crystal  space group  system  lab value  method  remark  result
CaWO4  I41/a  -  -  r2SCAN  -  lowest Γ-point phonon frequency excluding acoustic modes (imaginary reported as negative) 84.66 cm⁻¹
hexagonal AgYO₂  P6₃/mmc, no. 194  -  -  LDA+U  -  lowest Γ-point phonon frequency excluding acoustic modes (imaginary reported as negative) 29.90 cm⁻¹; direction-averaged optical dielectric constant 5.205; direction-averaged n(0) 2.281; ne − no -0.095
tetragonal Ga₂Ru₂LaC  P4/mmm, no. 123  -  -  PBEsol  -  c33 240.3 GPa; c44 84.47 GPa; VRH Poisson's ratio 0.245; longitudinal wave velocity of the polycrystalline aggregate 5.896 km/s; transverse acoustic velocity vT in polycrystalline form 3.428 km/s; Debye temperature from elastic constants 452.2 K
rhombohedral InCdPS  R3m, no. 160  -  -  PBEsol on HSE06 bands+SOC  doubtful  in-plane (ab) hole mobility at room temperature 135.1 cm²/Vs; hole mobility μh along [001] at room temperature 28.34 cm²/Vs; μp (∥ stress, 300 K) 28.34 cm²/Vs; average hole mobility perpendicular to the stress at room temperature 135.1 cm²/Vs
CaIn2SnO6  R3  -  -  r2SCAN+D3(BJ)  -  direction-averaged optical dielectric constant 4.054; direction-averaged n(0) 2.013; ne − no -0.047
tetragonal Ga₃Al₃Ni₄Ta₂  I4/mmm, no. 139  keeping the V₂Ni₄Al₃Ga₃ lattice  -  r2SCAN  -  density of electronic states g(E) within roughly 0.4 eV on either side of the Fermi level 0.398 states/eV per atom
monoclinic GaAlS₃  Cc, no. 9  -  -  PBEsol  -  cell volume per atom 21.3 Å³/atom
rhombohedral Al₄PtIr₂  R-3m, no. 166  -  -  HSE06  -  theoretical VBM–CBM gap 0.00 eV
cubic K₃SbTe₄  I-43m, no. 217  -  -  HSE06  -  theoretical VBM–CBM gap 0.95 eV
Gd3RbK2S6  C2/m  -  -  r2SCAN  -  lowest Γ-point phonon frequency excluding acoustic modes (imaginary reported as negative) 79.88 cm⁻¹
L12 Rh₃Ti  -  ε_[111] = -1.5%, uniaxial  -  r2SCAN  -  lowest Γ-point phonon frequency excluding acoustic modes (imaginary reported as negative) 167.8 cm⁻¹
rhombohedral CuIn₂Au₂Sb  R3m, no. 160  -  -  PET-OMat-S (machine-learned potential)  -  cell volume per atom 23.2 Å³/atom
NiSi2  Fm-3m  +2.4% biaxial strain in the (111) plane  -  LDA  -  in-plane ρλ product 11.21 10⁻¹⁶ Ω m²; ρ0λ along c 13.56 10⁻¹⁶ Ω m²; E_strain 12.76 meV per atom; average of the two in-plane principal stresses (tension taken as positive) 6.578 GPa
SBr  Aea2  at 6 GPa  SBr (Aea2) at ambient pressure: volume 30.02 Å³/atom (diffraction)  r2SCAN+D3(BJ)  -  cell volume per atom 22.3 Å³/atom
trigonal Bi₂ZrCu₂  P-3m1, no. 164  -  -  PBEsol  -  cell volume per atom 22.8 Å³/atom
orthorhombic Ti₂CN  Pmmn, no. 59  -  -  r2SCAN+SOC  -  density of electronic states g(E) within roughly 0.2 eV on either side of the Fermi level 0.276 states/eV per atom
YVO4  I41/amd  -  -  HISS+SOC  -  lowest Γ-point phonon frequency excluding acoustic modes (imaginary reported as negative) 107.5 cm⁻¹
cubic In₃HfN₄  Pm-3m, no. 221  -  -  r2SCAN  -  lattice parameter a 4.674 Å; mass per unit volume 9.415 g cm⁻³; avg. NN distance rNN 2.337 Å; minimum distance from In to its nearest neighbors 2.337 Å; distance from indium to the furthest atom in its first coordination sphere 2.337 Å
RhNiCu2  Pmm2  -  -  r2SCAN-L  -  magnetization M 0.30 μ_B/atom
rhombohedral Al₃GaIn₃Sb₇  R3m, no. 160  -  -  PET-MAD-S 1.6 (machine-learned potential)  -  cell volume per atom 31.7 Å³/atom
monoclinic CdGeAsSb  Cc, no. 9  -  -  PBE0-1/3  -  cell volume per atom 27.8 Å³/atom
hexagonal Sn₂Al₃CuCa₃  P-62m, no. 189  -  -  PBEsol  -  c33 111.7 GPa; c44 54.30 GPa; VRH Poisson's ratio 0.211; longitudinal wave velocity of the polycrystalline aggregate 5.155 km/s; transverse acoustic velocity vT in polycrystalline form 3.120 km/s; Debye temperature from elastic constants 365.9 K
BaMgC2O6  R-3  -  -  HSE06  -  theoretical minimum direct band gap 6.414 eV; directional harmonic mean hole mass ⟨1/mh*⟩⁻¹ 2.401 mₑ; Voigt–Reuss–Hill shear modulus 32.88 GPa; E_VRH 86.28 GPa; c11 186.7 GPa; c12 66.63 GPa
rhombohedral PtRu  R-3m, no. 166  -  -  HSE06  without LO-TO splitting  highest optical phonon frequency at Γ 287 cm⁻¹
monoclinic Ni₃CoMn  Cm, no. 8  -  -  MACE-MPA-0 (machine-learned potential)  -  transverse acoustic velocity vT in polycrystalline form 3.195 km/s; Debye temperature from elastic constants 471.6 K
trigonal SiC  P3m1, no. 156  +3% uniaxial deformation along [11-20], cell otherwise fixed  unstrained SiC (3C (zinc blende), F-43m): highest zone-centre phonon 797.5 cm⁻¹ (292 K, FTIR reflectance)  PBEsol  without LO-TO splitting  highest optical phonon frequency at Γ 903 cm⁻¹
orthorhombic HfGe₂  Fddd, no. 70  keeping the TiGe₂ lattice  unstrained HfGe2 (Cmcm): band gap 0 eV (a metal, no gap)  HSE06  -  theoretical VBM–CBM gap 0.00 eV
SnPtS4  P-3m1  -  -  LDA  -  directional harmonic mean hole mass ⟨1/mh*⟩⁻¹ 1.179 mₑ
orthorhombic SnCsCl₃  Pnma, no. 62  -  -  PBEsol  -  transverse acoustic velocity vT in polycrystalline form 1.426 km/s; Debye temperature from elastic constants 151.0 K
NiPtAl2  P4/mmm  -1.6% uniaxial strain along [001]  -  r2SCAN+rVV10  -  density of electronic states g(E) within roughly 0.2 eV on either side of the Fermi level 0.392 states/eV per atom; average electron speed at the Fermi level 7.003 10⁵ m/s; E_strain 0.855 meV per atom; uniaxial stress σ (positive in tension) -0.548 GPa
monoclinic Sc₄SSe₅  C2/m, no. 12  -  -  optB88-vdW  -  density of electronic states g(E) within roughly 0.2 eV on either side of the Fermi level 0.130 states/eV per atom
Sr4As2ClBr  P2/m  -1% biaxial strain in the (100) plane  -  EV93  -  direction-averaged optical dielectric constant 5.143; direction-averaged n(0) 2.268